DFT (PBEsol) gives cubic ordered Cs₀.₂₅K₀.₇₅Br [Pm3̄m, No. 221] a volume of 38.9 Å³ per atom. r2SCAN meta-GGA predicts that CsCl-type AuZn (under 10 GPa) has a volume of 14.7 Å³ per atom. In the lab, AuZn (Pm-3m) at ambient pressure shows a volume of 15.58 Å³/atom (diffraction).